Simulation summary

When PbSnS2 (R-3m) (+1.5% biaxial strain in the (11-20) plane, other dimensions held) is calculated with LDA, the calculated band gap is 0.00 eV. Measurements on unstrained PbSnS2 (Pnma) find an optical gap of 1.05 eV. We ran PBEsol on BaSrTi2O6 (P4/mmm) (on the lattice of BaSrHf2O6) and found that its calculated band gap is 1.53 eV. In the lab, Ba0.5Sr0.5TiO3 (alloy, Pm-3m) shows an optical gap of 3.96 eV (film). When a 2D form of BiTeCl (-0.8% uniaxial strain along a shortest lattice vector) is calculated with PBE+D3, the calculated band gap is 1.88 eV. We ran HSEsol on rutile TiO2 and found that its calculated band gap is 3.28 eV. As measured, it has a band gap of 3.0 eV (rutile, direct). We ran WC on Cs2CuScI6 (Fm-3m) and found that its calculated band gap is 1.61 eV. When Ba2Ti2N3F3 (Cm) is calculated with r2SCAN, the calculated band gap is 0.00 eV. When Al3Ni2 (P4/mmm) (on the lattice of Fe3Ni2) is calculated with revTPSS, the calculated band gap is 0.00 eV. We ran HSEsol on a 2D form of HfZrSn2Te8 and found that its calculated band gap is 0.00 eV. We ran PBEsol on A15 Nb3Al (Pm-3n) (+1% biaxial strain in the (110) plane, other dimensions held) and found that its calculated band gap is 0.00 eV. In experiments on unstrained Nb3Al (Pm-3n), the band gap is 0 eV (a metal, no gap). We ran PBE0@PBE on SnC3 (P-4m2) and found that its calculated band gap is 1.74 eV. We ran HSE06@PBE on a 2D form of Tl2Se and found that its calculated band gap is 1.63 eV. When Al2SnO5 (Pnma) is calculated with rSCAN, the calculated band gap is 3.24 eV. We ran LDA on WMo2ReSe8 (Pmm2) (on the lattice of WMo2ReS8) and found that its calculated band gap is 0.00 eV. We ran PBE on HfIrSi2 (Pmn21) and found that its calculated band gap is 0.00 eV. When a 2D form of SnSeTe is calculated with HSE06, the calculated band gap is 0.39 eV. When wurtzite MgO (on the lattice of ZnO) is calculated with HSE03, the calculated band gap is 5.05 eV. When unstrained MgO (rock-salt, Fm-3m) is measured, the band gap is 8.0 eV (approximate value). We ran optB88-vdW on HfS2 (P63mc) and found that its calculated band gap is 0.98 eV. In experiments on HfS2 (1T layered, P-3m1), the band gap is 2.0 eV. We ran PBE+D3 on SbTe3 (R3m) (at 4 GPa) and found that its calculated band gap is 0.00 eV. When berlinite AlPO4 (P3121) (+1% biaxial strain in the (0001) plane) is calculated with HSE06@PBE, the calculated band gap is 7.32 eV. Experiment gives unstrained AlPO4 (phase not stated) an optical gap of 8.1 eV. When HgS (P3221) is calculated with PBE0, the calculated band gap is 3.51 eV. When it is measured, the band gap is 2.0 eV (hexagonal, 300 K). We ran rev-vdW-DF2 on AgBiSeCl2 (Cmcm) (on the lattice of AgBiSCl2) and found that its calculated band gap is 1.20 eV. When Sn3PtSe8 (P-3m1) is calculated with SCAN, the calculated band gap is 0.00 eV. When YNbO4 (P2/c) is calculated with PBE0@PBE, the calculated band gap is 6.11 eV. Experiment gives YNbO4 (C2/c) a band gap of 4.4 eV (transmittance). We ran PBE on Pb2ZrHfO6 (P4/mmm) and found that its calculated band gap is 2.43 eV. When LaYO3 (P3m1) (+2% uniaxial strain along [11-20]) is calculated with HSE06@PBE, the calculated band gap is 5.89 eV. We ran PBE+D3(BJ) on HfZrTiSe6 (P3m1) and found that its calculated band gap is 0.00 eV. When Al4Te2SeS (Pm) (+0.5% biaxial strain in the (100) plane) is calculated with HSE06@PBE, the calculated band gap is 2.11 eV. When ordered Sn0.75Ge0.25O2 (C2/m) is calculated with HSE06@PBE, the calculated band gap is 2.70 eV. When HfZrTi2O8 (P-4m2) (-2.4% biaxial strain in the (110) plane) is calculated with AM05, the calculated band gap is 2.13 eV. When ordered Cd0.5Zn0.5S (Ima2) (-3% biaxial strain in the (100) plane) is calculated with HSE06@PBE, the calculated band gap is 2.42 eV. We ran LDA on ZrSiO4 (Cmmm) and found that its calculated band gap is 1.28 eV. As measured, ZrSiO4 (I41/amd) has a band gap of 7.1 eV (estimate from synchrotron-excited luminescence spectra). When K2AgInCl6 (Fm-3m) is calculated with PBEsol, the calculated band gap is 0.75 eV.